Calculated properties

- Na₂ZnSe₂ (#72): r²SCAN+rVV10 with independent particles and HSE06's gap, where absorption reaches 1 per μm E(α = 1 μm⁻¹) 2.98 eV
- ZnGaBS₄ (#82): HSE06 atomic volume 19 Å3/atom
- MgZrIr2 (P4/mmm): r2SCAN atomic volume 16 Å3/atom
- LiMgIrSn (#216): r2SCAN atomic volume 16 Å3/atom
- PbGeS₃ (#9): r2SCAN atomic volume 28 Å3/atom
- LiLaI₂ (#156): r²SCAN+rVV10 magnetic moment per atom 0.0 μ_B/atom
- LaSBr (#62): r2SCAN optical dielectric constant 5.60, frequency of the lowest Γ-point optical mode 63 cm^-1, highest phonon frequency at Γ with the non-analytical term correction 305 cm^-1, mean polar phonon frequency 99 cm^-1
- rhombohedral NaAsF₆ (#148), gap: HSE06, wavelength: 589, thickness: 500: r²SCAN with independent particles and HSE06's gap, where absorption reaches 1 per μm (remark: by direct transitions alone, 0.48 eV above the indirect gap) E(α = 1 μm⁻¹) 8.76 eV
- MgAuAl (F-43m): r2SCAN density 6.95 g/cm³, E_compound − E_competing phases 65 meV atom⁻¹, crystal binding energy relative to isolated atoms 3.36 eV atom⁻¹, D(EF) 0.38 per eV per atom
- corundum-type Ga₂O₃: r²SCAN+rVV10 E_form -2.1 eV atom⁻¹ [lab value: Ga2O3 (C2/m): formation enthalpy = -1089 kJ/mol (298 K, Kubaschewski thermochemical tables)]
- AlB2-type HfB2 (P6/mmm): r²SCAN, for the best-conducting or the mean polarisation (remark: above a zero of ε1 at 0.84 eV that is too damped to count) ħω_p of the lowest plasmon (most conductive polarisation or polarisation average) 22.09 eV
- Co₂AsTe₂ (#194): r²SCAN+rVV10 E_form -0.2 eV atom⁻¹
- Cs3Ge3BrCl8 (Pmn21): r²SCAN+rVV10 magnetic moment per atom 0.0 μ_B/atom
- alpha-SnSe (#62): r2SCAN density 5.80 g/cm³, E_compound − E_competing phases -88 meV atom⁻¹, crystal binding energy relative to isolated atoms 3.35 eV atom⁻¹ [lab value: density = 6.18 g/cm³ (orthorhombic), cohesive energy = 3.21 eV per atom (heats of formation)]
- 1T-TiSe₂: linear response in PBEsol λe-ph 0.51
- ThCu₂P₂ (#164): r2SCAN theoretical minimum direct band gap 0.70 eV
- BaSi₃ (#194): r2SCAN magnetic moment per atom 0.0 μ_B/atom
- CaInTeI2 (P-3m1): r²SCAN+rVV10 DOS effective mass of electrons mde 0.38 mₑ, smallest principal value of the conduction-band effective mass tensor 0.17 mₑ, effective electron mass mn* in the direction of largest mass 12.38 mₑ, energy of the next band above the CBM at the same k-point, relative to the CBM 0.86 eV, DOS effective mass md* for holes 3.21 mₑ, smallest principal effective mass of holes 2.51 mₑ
- Cu2ICl (P-3m1): r²SCAN+rVV10 DOS effective mass of electrons mde 0.27 mₑ, smallest principal value of the conduction-band effective mass tensor 0.27 mₑ, effective electron mass mn* in the direction of largest mass 0.28 mₑ, energy of the next band above the CBM at the same k-point, relative to the CBM 1.48 eV, DOS effective mass md* for holes 2.88 mₑ, smallest principal effective mass of holes 0.84 mₑ
- CaMg₄O₅ (#166): HSE06 theoretical E_gap 6.1 eV
- CaSnH (P4/nmm): isotropic Eliashberg theory in PBEsol superconducting critical temperature Tc from the isotropic Eliashberg equations 0.2 K
- Na₃AuHg₂Pb₂ (#12): r2SCAN E_form -0.2 eV atom⁻¹
- AlSiTe₃ (#162), carriers: electrons: derived from a calculation of masses (PBEsol's bands fitted to HSE06's, with spin-orbit coupling) limited conduction-band DOS effective mass from HSE06 0.56 mₑ
- Rb₂BaHgSb₂ (#26): r²SCAN+rVV10 theoretical E_gap 0.0 eV
- BaMg₂Bi₂ (#164): r²SCAN+rVV10, averaged at 300 K average hole effective mass 0.40 mₑ
- Ta₂O₃Cl₄ (#62): at 0 K, the Pockels tensor largest clamped electro-optic coefficient 0.00 pm/V, maximum clamped electro-optic figure of merit n³r/ε (ε along the field) 0.00 pm/V, largest n³r at constant strain 0.00 pm/V
- rhombohedral BiI₃: an optimally tuned hybrid (PBE-based) tuned fraction of short-range exact exchange 35.7 %, spread of the WF selected for tuning 2.29 Å²
- Rb₂SrCr₂O₈ (#166): r2SCAN magnetic moment per atom 0.0 μ_B/atom
- Zn(OH)Br (#33): r²SCAN+rVV10 atomic volume 17 Å3/atom
- CsCdIBr2 (P4/mmm): r²SCAN+rVV10, averaged at 300 K average hole effective mass 1.21 mₑ
- Ag₂PtBr₆ (#162): r²SCAN+rVV10, averaged at 300 K average hole effective mass 0.81 mₑ
- TiGeTe₆ (#12): r²SCAN+D4 density 6.10 g/cm³, E_compound − E_competing phases -13 meV atom⁻¹ [lab value: TiGeTe6 (monoclinic): density = 6.39 g/cm³ (single crystal, 113 K, X-ray density)]